Calculated properties

GdSb<sub>2</sub>O<sub>4</sub>Cl (P4/mmm, tetragonal) | r²SCAN | magnetic moment per atom: 0.88 μB per atom
Bi<sub>2</sub>CaO<sub>6</sub> (P-31m, trigonal) | WC (remark: doubtful) | directional harmonic mean hole mass ⟨1/m<sub>h</sub>*⟩⁻¹: 3.405 m_e
NiPb<sub>3</sub>N<sub>2</sub>O (P4/mmm, tetragonal) | GGA-PBEsol | V/N: 16.9 A^3/atom
ordered Ga<sub>0.75</sub>Al<sub>0.25</sub>Te<sub>0.25</sub>Se<sub>0.75</sub> (P3m1, trigonal), +0.5% biaxial strain in the (0001) plane | HSE06+D3 | lattice parameter along the a axis: 3.857 Å | c-axis length: 33.23 Å | volumetric mass density: 4.661 g/cm^3 | nearest-neighbor distance averaged over all atoms: 2.492 Å | shortest Al nearest-neighbour distance: 2.474 Å | longest Al–X distance (X = first-shell neighbor): 2.607 Å
Cu2MoCl6 (R-3), +1.5% biaxial strain in the (0001) plane | r2SCAN+D3(BJ) | density of states within about 0.2 eV of the Fermi energy: 0.515 states/eV per atom | electron spin polarization in an energy window around E<sub>F</sub>: 99.95 % | largest atomic spin magnetic moment: 2.044 μB | strain energy per atom: 1.570 meV per atom | mean in-plane stress σ<sub>∥</sub> (positive = tensile): 0.932 GPa
Sn<sub>3</sub>VSe<sub>8</sub> (P-3m1, trigonal), -2.25% biaxial strain in the (0001) plane | rMGGAC | magnetic moment per atom: 0.08 μB per atom
Pd | LAK | V/N: 16.4 A^3/atom; vs measured: volume 14.75 Å³/atom (diffraction)
Mn4Ni (I4/m) | r²SCAN | density of states within about 0.2 eV of the Fermi energy: 1.248 states/eV per atom